Computed values

Compound, Space group, System, Functional, Volume [Å³/atom], lab value
VSb₂, I4/mcm, -, HISS, 19.3, "volume = 20.18 Å³/atom (293 K, diffraction)"
Fe₇Al₂, P3̄m1, +1.2% biaxial strain in the (0001) plane, r2SCAN-L, 12.1, -
ordered WS₁.₂₅Se₀.₇₅, P3m1, at 0.5 GPa, CHGNet 0.3.0+D3(BJ) (machine-learned potential), 18.3, -
ordered Ba₀.₂Ca₀.₈Te, C2/m, -4.5% biaxial strain in the (001) plane, r2SCAN, 32.7, -